Calculated properties

## SnSi₃ [P3m1]
DFT-PBE results
unit cell dimension a: 4.055 Å
lattice constant c: 6.729 Å
mass per unit volume: 3.517 g/cc
nearest-neighbor distance averaged over all atoms: 2.437 Å
d_min(Si–first shell): 2.375 Å
longest center-to-vertex distance in the Si coordination polyhedron: 2.628 Å

## Sr2Pd5Cd5 [P-6m2]
DFT-PBE results
unit cell dimension a: 5.749 Å
lattice constant c: 9.252 Å
mass per unit volume: 7.960 g/cc
nearest-neighbor distance averaged over all atoms: 2.884 Å

## BaCaZr₂O₆ [P4/mmm], under 2.5 GPa pressure
DFT-PBE results
unit cell dimension a: 4.154 Å
lattice constant c: 8.303 Å
mass per unit volume: 5.283 g/cc
nearest-neighbor distance averaged over all atoms: 2.233 Å
d_min(Zr–first shell): 2.029 Å
longest center-to-vertex distance in the Zr coordination polyhedron: 2.123 Å

## In₂Ga₃Sb₅ [R3m]
DFT-PBE results
unit cell dimension a: 4.518 Å
lattice constant c: 55.36 Å
mass per unit volume: 5.334 g/cc
nearest-neighbor distance averaged over all atoms: 2.727 Å
d_min(Ga–first shell): 2.690 Å
longest center-to-vertex distance in the Ga coordination polyhedron: 2.742 Å

## Au₃In₃N₂Sb₂ [P4mm], under 2 GPa pressure
DFT-PBEsol results
unit cell dimension a: 4.281 Å
lattice constant c: 10.67 Å
mass per unit volume: 10.25 g/cc
nearest-neighbor distance averaged over all atoms: 2.369 Å
d_min(Sb–first shell): 3.027 Å
longest center-to-vertex distance in the Sb coordination polyhedron: 3.784 Å

## Na₆VMn₂F₁₈ [P3̄m1]
PBE+U results
unit cell dimension a: 9.646 Å
lattice constant c: 4.639 Å

## In₄PAsSb₂ [R3m]
DFT-PBEsol results
unit cell dimension a: 4.424 Å
lattice constant c: 43.39 Å
mass per unit volume: 5.479 g/cc
nearest-neighbor distance averaged over all atoms: 2.671 Å
d_min(P–first shell): 2.544 Å
longest center-to-vertex distance in the P coordination polyhedron: 2.647 Å

## SnO [Pmn2₁], -1% biaxial strain parallel to (010)
r²SCAN+rVV10 results
unit cell dimension a: 3.270 Å
unit-cell edge length b: 5.779 Å
lattice constant c: 3.960 Å
mass per unit volume: 5.979 g/cc
nearest-neighbor distance averaged over all atoms: 2.121 Å
d_min(Sn–first shell): 2.121 Å
measured: unstrained SnO (tetragonal, P4/nmm): density 6.446 g/cm³ (273 K)

## cubic Na₂WO₄
DFT-PBE results
unit cell dimension a: 9.250 Å
mass per unit volume: 4.932 g/cc
nearest-neighbor distance averaged over all atoms: 1.985 Å
d_min(Na–first shell): 2.431 Å
longest center-to-vertex distance in the Na coordination polyhedron: 2.431 Å
measured: a = 9.13 Å (spinel, 298 K)

## SnGa₄Se₇ [Pc], +1% [001] uniaxial strain
DFT (r2SCAN) results
unit cell dimension a: 7.645 Å
unit-cell edge length b: 6.733 Å
lattice constant c: 13.28 Å
mass per unit volume: 4.824 g/cc
nearest-neighbor distance averaged over all atoms: 2.430 Å
d_min(Sn–first shell): 2.776 Å
measured: SnGa4Se7 (Pc): a = 7.577, b = 6.666, c = 13.023 Å (293 K, X-ray diffraction, on the paper's own axes); unstrained SnGa4Se7 (monoclinic, Pc): density 5.009 g/cm³ (single crystal, X-ray density)

## InGaAl2N4 [Pmm2]
DFT-PBEsol results
unit cell dimension a: 3.214 Å
unit-cell edge length b: 6.469 Å
lattice constant c: 4.541 Å
mass per unit volume: 5.180 g/cc
nearest-neighbor distance averaged over all atoms: 1.938 Å

## GeSi₄C₅ [I4̄m2], +2.4% biaxial strain parallel to (001)
DFT-PBE results
unit cell dimension a: 3.203 Å
lattice constant c: 21.73 Å
mass per unit volume: 3.649 g/cc
nearest-neighbor distance averaged over all atoms: 1.928 Å
d_min(Ge–first shell): 1.989 Å
longest center-to-vertex distance in the Ge coordination polyhedron: 1.989 Å

## W₂IrPt [Pmm2], -0.75% biaxial strain parallel to (100)
DFT (r2SCAN) results
unit cell dimension a: 2.772 Å
unit-cell edge length b: 4.437 Å
lattice constant c: 4.863 Å
mass per unit volume: 20.96 g/cc
nearest-neighbor distance averaged over all atoms: 2.730 Å
d_min(Pt–first shell): 2.731 Å

## LaYIn₂O₆ [P3m1], under 9 GPa pressure
DFT (r2SCAN) results
unit cell dimension a: 3.616 Å
lattice constant c: 11.34 Å
mass per unit volume: 7.157 g/cc
nearest-neighbor distance averaged over all atoms: 2.236 Å
d_min(O–first shell): 2.140 Å
longest center-to-vertex distance in the O coordination polyhedron: 3.097 Å

## TaMoS4 [P-6m2], +1% biaxial strain in the (0001) plane
PBE+D3(BJ) results
unit cell dimension a: 3.260 Å
lattice constant c: 11.98 Å
mass per unit volume: 6.101 g/cc
nearest-neighbor distance averaged over all atoms: 2.441 Å
d_min(Mo–first shell): 2.424 Å
longest center-to-vertex distance in the Mo coordination polyhedron: 2.424 Å

## Rb₂PbCdCl₆ [P4/mmm]
DFT-PBEsol results
unit cell dimension a: 5.455 Å
lattice constant c: 10.65 Å
mass per unit volume: 3.684 g/cc
nearest-neighbor distance averaged over all atoms: 2.835 Å
d_min(Cl–first shell): 2.493 Å
longest center-to-vertex distance in the Cl coordination polyhedron: 2.727 Å